| crystal | symmetry | case | experimental value | functional | remark | result |
|---|---|---|---|---|---|---|
| PbO | I4/m | +3.6% shear strain between [100] and [001] | - | r2SCAN+rVV10 | - | min. optical phonon freq. at Γ (imag. as negative) 21.64 1/cm |
| LuTi2TaO8 | I-4m2 | - | - | DFT-LDA | - | theoretical minimum direct energy gap 2.644 eV |
| Ga3P2Sb | P-4m2 | on the lattice of Al3P2Sb | Ga3P2Sb (alloy, F-43m): band gap 1.7 eV (film, spectroscopic ellipsometry) | hybrid DFT (HSE06) | - | theoretical minimum direct energy gap 1.126 eV |
| CaBeF4 | I41/a | under +1.8% shear between [110] and [001] | - | DFT (r2SCAN) | - | theoretical band-gap energy 9.06 eV |
| Pd3Si2 | R-3m | -1.2% biaxial strain in the (0001) plane | - | DFT (r2SCAN) | without LO-TO splitting | ω_max(Γ) 387 1/cm |
| Hf2TiSnSe8 | C2/m | - | - | rVV10 | - | density of states N(E) averaged over approximately EF ± 0.4 eV 0.264 states/eV per atom; Hill-averaged shear modulus GH 18.52 GPa; Hill-averaged Young's modulus 47.33 GPa; ω_max(Γ) of the simulation cell 248.6 1/cm; Poisson's ratio (Voigt–Reuss–Hill average) 0.278 |
| MgZn3O4 | P-4m2 | - | - | r2SCAN+D3(BJ) | doubtful: it includes the strain energy of another functional's geometry | E_form -1.95 eV atom⁻¹ |
| ordered Mg0.5Zn0.5O | P4/nmm | (001) plane strained biaxially by -3% | Mg0.5Zn0.5O (alloy, P63mc): band gap 4.5 eV (film) | hybrid DFT (HSE06) | - | theoretical band-gap energy 3.73 eV |
| SnBiO2Br | I4mm | - | - | rev-vdW-DF2 | - | elastic constant C13 24.51 GPa; elastic constant C33 31.42 GPa; elastic constant C44 22.92 GPa; Poisson's ratio (Voigt–Reuss–Hill average) 0.247 |
| stannite-type CuMn2InSe4 | - | (001) plane strained biaxially by -0.75% | - | SevenNet-0 (machine-learned potential) | - | min. optical phonon freq. at Γ (imag. as negative) 49.76 1/cm |
| Ti3SnO8 | P-43m | - | - | PET-OMat-S (machine-learned potential) | - | volume 10.1 Å^3/atom |
| Au4CuGaAs | P4/mmm | - | - | hybrid DFT (HSE06) | doubtful: it relaxed to a cell whose proportions differ from the given one's by over 8% | volume 17.7 Å^3/atom |
| BaSbSi | P-6m2 | cell parameters taken from BaGeSi | - | rev-vdW-DF2 | doubtful | average Fermi velocity 7.027 10⁵ m/s |
| V3Nb3Pt2 | Pmm2 | - | - | r2SCAN+D3(BJ)-ATM | - | density of states N(E) averaged over approximately EF ± 0.2 eV 1.359 states/eV per atom |
| 1T-NbSe2 | - | - | NbSe2 (P-6m2): volume 22.24 Å³/atom (diffraction) | vdW-DF-cx | - | volume 21.2 Å^3/atom |
| Cu3AsTe4 | I-42m | +2% uniaxial strain along [100], other dimensions held | - | HISS | - | theoretical band-gap energy 0.00 eV |